Simulation summary

## B1 Ca1 Ge2 Ru2 (space group P4/mmm)
LAK results
V/N: 16 Å³/atom

## Co2 Fe1 Ni1 Pd1 (space group P1)
PBEsol results
V/N: 11 Å³/atom

## RhNiPt2Al4 (space group Imm2), -1.6% uniaxial strain along [010]
PBEsol results
V/N: 13 Å³/atom

## Ag3 Pt1 Zn1 (space group Cm)
r2SCAN results
V/N: 16 Å³/atom

## Hg3 Se4 Sn1 (space group I-42m), +2% uniaxial strain along [100]
HSE06 results
V/N: 32 Å³/atom

## Ag2 Cd3 P4 Zn2 (space group P-3m1)
PET-OMat-S (machine-learned potential) results
V/N: 20 Å³/atom

## Li9 N1 Se3 (space group Pm-3m)
MACE-MPA-0+D3(BJ) (machine-learned potential) results
V/N: 13 Å³/atom

## Br2 Hf1 I4 In2 (space group C2/m), +3% biaxial strain in the (100) plane
r2SCAN results
V/N: 40 Å³/atom

## Nb2 Ru3 Ti2 W1 (space group P4mm)
HSE06 results
V/N: 15 Å³/atom

## Ca2TeSe2 (space group I4/mmm)
HSE06 results
V/N: 28 Å³/atom

## AgVO3 (silver metavanadate) (space group C2/m)
r2SCAN results
V/N: 14 Å³/atom
experiment: AgVO3 (C2/c): volume 14.08 Å³/atom (diffraction)

## YbBr2 (ytterbium(II) bromide) (space group Pnnm)
PBEsol results
remark: doubtful: two programs disagree under PBEsol
V/N: 31 Å³/atom
experiment: volume 33.46 Å³/atom (diffraction)

## Cr1 O6 Rb1 Te1 (space group P312), at 5 GPa
PBEsol results
V/N: 14 Å³/atom

## Ti3Si5Ge (space group C2)
r2SCAN results
V/N: 14 Å³/atom

## Ga2AlAs3 (space group Cmc21), Cmc21 order with 33% unlike pairs
GFN1-xTB (tight binding) results
V/N: 23 Å³/atom

## Ga1 In1 La3 Pt3 Sn1 (space group Pm), -4.5% biaxial strain in the (100) plane
PBEsol results
V/N: 22 Å³/atom